DFT results

| Formula | Space group | Theory | V/N [Å^3/atom] | experiment |
|---|---|---|---|---|
| spinel Mn2TiO4 | Fd-3m | r2SCAN+U | 12 | volume 11.67 Å³/atom (diffraction) |